crystal; symmetry; system; measured; theory; remark; calculated band-gap energy [eV]
ZnSF; C2; -; -; DFT (r2SCAN); -; 2.59
Ir-Ag-Cu compound IrAgCu₂; P2/m; -; -; MS0; -; 0.00
AlInBP₃; Pmn2₁; -; -; SCAN; -; 0.83
GaZnAsS; R3m; +1.5% (0001) biaxial strain; -; vdW-DF-cx; -; 1.06
TaRb₃TeSePo₂; Cm; -; -; r2SCAN+D3(BJ)-ATM; -; 1.55
ordered CdS₀.₇₅Se₀.₂₅; I4/mmm; uniaxially strained by -2% along [100]; -; HISS; -; 1.16
ferrous pyrophosphate (Fe₂P₂O₇); C2/m; -; -; hybrid DFT (HSE06); -; 1.17
SrCaHf2N4; P4mm; -0.8% biaxial strain in the (001) plane; -; r2SCAN+D3(BJ); -; 2.12
lithium silver gallium telluride (LiAgGa₂Te₄); I4̄; -; -; hybrid DFT (HSE06); -; 1.90
Cu-Sn compound Cu₄Sn; I4/m; +1.6% equibiaxial strain in (001), other strain components zero; -; hybrid DFT (HSE06); -; 0.00
Sr-Ir-Ga compound SrIrGa₃; I4mm; -; -; DFT (LDA); -; 0.00
Na2HgSiSSe3; Cm; -; -; revM11; -; 6.04
V3Rh5; Amm2; -; -; HSE12; -; 0.00
tantalum nickel silicide (TaNi₂Si₂); I4/mmm; -; -; OFR2; -; 0.00
Cd3SSe2; Cc; -; -; M06-SX; -; 1.76
aluminum gallium sulfide (AlGaS₃); Cc; -; -; r2SCAN+D3(BJ)-ATM; -; 2.82
ordered Sc₀.₅In₀.₅N; R3m; uniaxially strained by -0.75% along [0001]; -; evGW@r2SCAN; -; 2.33
Ti-Fe-Zn compound Ti₃Fe₂Zn; P4/mmm; external pressure of 7.5 GPa; -; HSEsol; -; 0.00
cesium lithium aluminum fluoride (Cs₂LiAlF₆); P3̄m1; in the Cs₂LiRhF₆ lattice; -; DFT (r2SCAN); -; 7.88
silicon phosphide (SiP); P3̄m1; -; SiP (Cmc21): band gap 1.71 eV; r2SCAN+rVV10; -; 0.66
Ti₆Hf₃CN₂; C2/m; -; -; DFT (PBEsol); -; 0.00
cubic Ti₂MgO₄; -; uniaxially strained by -1% along [001]; -; DFT (r2SCAN); -; 0.00
Pd₂Ba₂Si₃Ge₃; C2; -; -; hybrid DFT (HSE06); -; 0.00
CaAl3Au4; P4/mmm; -; -; DFT (LDA); -; 0.00
Co₂Si₂Ge; P3̄m1; -; -; hybrid DFT (HSE06); -; 0.00
SnO2; C2/m; -; SnO2 (P42/mnm): band gap 3.5 eV (approximate); optPBE-vdW; -; 0.75
ordered Mg₀.₅Cd₀.₅Te; R3m; -; -; hybrid DFT (HSE06); -; 2.15
Bi₂Sc₆SbS₃; C2/m; uniaxially strained by +1.6% along [010]; -; HISS; -; 0.00
Pb₃CdTeSSe₂; Amm2; -; -; HISS+SOC; doubtful: so small a gap may close between the k-points; 0.04
TaNb2; P4/mmm; -; -; WC; -; 0.00
Sr2SnO3F2; P4/nmm; -; -; HISS; -; 4.49
Sc-Ni-Zn-In compound Sc₃Ni₆ZnIn₂; Immm; -; -; r2SCAN+rVV10; -; 0.00